TM predicts that In substituting for Ga (9-fold site) in SrAu6Ga4 in P-6m2 (1 in 12) has an electronic density of states near the Fermi level (within about 0.4 eV) of 0.344 states/eV per atom. r²SCAN predicts that Ga<sub>3</sub>Ir<sub>4</sub>Mn in I4/mmm has an electronic density of states near the Fermi level (within about 0.4 eV) of 0.222 states/eV per atom, a spin polarization near the Fermi level of 49.44 % and a highest spin moment of any atom of 3.950 μ_B. rev-vdW-DF2 gives As substituting for S (next to 3 Cu and 1 Ge) in Cu2GeS3 in Imm2 (1 in 15) an electronic density of states near the Fermi level (within about 0.4 eV) of 0.211 states/eV per atom. PBEsol predicts that bismuth incorporated on the silicon sublattice in Ir<sub>3</sub>Si in I4/mcm (1-in-8 replacement) has an electronic density of states near the Fermi level (within about 0.4 eV) of 0.566 states/eV per atom. r²SCAN predicts that a neutral scandium vacancy in ScMg<sub>7</sub> in I4/mmm (calculated in a cell of 72 atoms) has an electronic density of states near the Fermi level (within about 0.4 eV) of 0.517 states/eV per atom. r²SCAN gives Co<sub>4</sub>Rh<sub>3</sub>Ru<sub>5</sub> in P3m1 an electronic density of states near the Fermi level (within about 0.4 eV) of 0.961 states/eV per atom, a spin polarization near the Fermi level of -15.69 % and a highest spin moment of any atom of 1.974 μ_B. rVV10 gives arsenic incorporated on the selenium sublattice (next to 3 W) in ReW<sub>3</sub>Se<sub>4</sub>Te<sub>4</sub> in Imm2 (dopant: As, 25%) an electronic density of states near the Fermi level (within about 0.4 eV) of 0.426 states/eV per atom. r²SCAN gives InAg<sub>2</sub>Au in I-4m2 an electronic density of states near the Fermi level (within about 0.4 eV) of 0.288 states/eV per atom. r²SCAN predicts that Y<sub>6</sub>PSe<sub>3</sub>S<sub>2</sub> in C2/m has an electronic density of states near the Fermi level (within about 0.4 eV) of 0.367 states/eV per atom. r²SCAN+SOC gives lithium incorporated on the gold sublattice in In<sub>3</sub>CuAu<sub>2</sub>Y<sub>2</sub>Ca in Cm (1-in-6 replacement) an electronic density of states near the Fermi level (within about 0.4 eV) of 0.457 states/eV per atom. LDA gives germanium incorporated on the gallium sublattice in GaHf<sub>5</sub>Sb<sub>3</sub> in P6<sub>3</sub>/mcm (1-in-4 replacement) an electronic density of states near the Fermi level (within about 0.4 eV) of 0.431 states/eV per atom. PBEsol gives fluorine incorporated on the carbon sublattice in H-phase AlTi<sub>2</sub>C (1-in-8 replacement) an electronic density of states near the Fermi level (within about 0.4 eV) of 0.448 states/eV per atom. PBEsol predicts that neutral antisite platinum on the phosphorus sublattice in Pt<sub>2</sub>BaP in I4<sub>1</sub>/amd (calculated in a cell of 32 atoms) has an electronic density of states near the Fermi level (within about 0.4 eV) of 0.350 states/eV per atom. r²SCAN+rVV10 gives a neutral magnesium vacancy (14-fold site) in SnAg<sub>5</sub>Mg<sub>6</sub> in C2/m (calculated in a cell of 24 atoms) an electronic density of states near the Fermi level (within about 0.4 eV) of 0.291 states/eV per atom. r²SCAN gives a neutral rhodium interstitial in Rh<sub>4</sub>TiCa<sub>2</sub>As<sub>3</sub> in P-4m2 (calculated in a cell of 30 atoms) an electronic density of states near the Fermi level (within about 0.4 eV) of 0.535 states/eV per atom. SOGGA gives AuAg<sub>5</sub>Pt<sub>9</sub> in Cm an electronic density of states near the Fermi level (within about 0.4 eV) of 0.852 states/eV per atom. PBEsol gives Zn<sub>3</sub>AuMg<sub>2</sub> in R-3m an electronic density of states near the Fermi level (within about 0.4 eV) of 0.244 states/eV per atom. HSE06 predicts that a neutral platinum vacancy (site 1 of 3) in Al<sub>3</sub>Pt<sub>4</sub>ScLa<sub>2</sub> in P-4m2 (calculated in a cell of 30 atoms) has an electronic density of states near the Fermi level (within about 0.4 eV) of 0.532 states/eV per atom. LDA predicts that Ge2Si5C in Amm2 has an electronic density of states near the Fermi level (within about 0.4 eV) of 0.121 states/eV per atom. LDA gives Sc2BiO in P4/nmm an electronic density of states near the Fermi level (within about 0.4 eV) of 0.465 states/eV per atom. r²SCAN gives niobium incorporated on the tungsten sublattice in Mo<sub>3</sub>WTa in I4mm (1-in-5 replacement) an electronic density of states near the Fermi level (within about 0.4 eV) of 0.405 states/eV per atom. HSE06 predicts that neutral interstitial copper in Si<sub>4</sub>C in Imm2 (calculated in a cell of 30 atoms) has an electronic density of states near the Fermi level (within about 0.4 eV) of 0.088 states/eV per atom. r²SCAN predicts that yttrium incorporated on the niobium sublattice (7-fold site) in Nb<sub>5</sub>Se<sub>4</sub> in I4/m (1-in-15 replacement) has an electronic density of states near the Fermi level (within about 0.4 eV) of 0.492 states/eV per atom. PBEsol gives BaCa2Mg9 in R-3m an electronic density of states near the Fermi level (within about 0.4 eV) of 0.646 states/eV per atom, a G<sub>H</sub> of 18.31 GPa, a VRH-averaged elastic modulus E of 45.67 GPa, a C11 of 51.67 GPa, a C12 of 19.10 GPa and a C13 of 17.37 GPa. LDA predicts that Al substituting for Zn in BaPtZn in P63/mmc (6.25% Al) has an electronic density of states near the Fermi level (within about 0.4 eV) of 0.413 states/eV per atom. PBEsol predicts that CoTi<sub>6</sub>Sb<sub>2</sub> in P-62m has an electronic density of states near the Fermi level (within about 0.4 eV) of 0.998 states/eV per atom. r²SCAN+rVV10 predicts that iridium incorporated on the rhodium sublattice in Cu<sub>4</sub>RhTa in F-43m (1-in-4 replacement) has an electronic density of states near the Fermi level (within about 0.4 eV) of 0.367 states/eV per atom. AM05 gives RuTaBa<sub>2</sub>O<sub>6</sub> in Fm-3m an electronic density of states near the Fermi level (within about 0.4 eV) of 0.387 states/eV per atom, a spin polarization near the Fermi level of -38.50 % and a highest spin moment of any atom of 0.755 μ_B. r²SCAN-L predicts that Pd<sub>2</sub>Ta<sub>3</sub> in I4/mmm has an electronic density of states near the Fermi level (within about 0.4 eV) of 0.732 states/eV per atom. HISS gives Au3Ag3In2 in Pmmm an electronic density of states near the Fermi level (within about 0.4 eV) of 0.224 states/eV per atom. Measurements on PtCo (P4/mmm) find an ordered moment of 1.7 μB (for Co, on a powder). HSE06 predicts that fct PtCo (remark: doubtful: it relaxed to a cell whose proportions differ from the given one's by over 8%) has an electronic density of states near the Fermi level (within about 0.4 eV) of 0.305 states/eV per atom, a spin polarization near the Fermi level of -34.22 % and a highest spin moment of any atom of 2.472 μ_B. HSE12s predicts that zirconium incorporated on the calcium sublattice in YCaSe<sub>2</sub> in P4/mmm (1-in-8 replacement) has an electronic density of states near the Fermi level (within about 0.4 eV) of 0.292 states/eV per atom.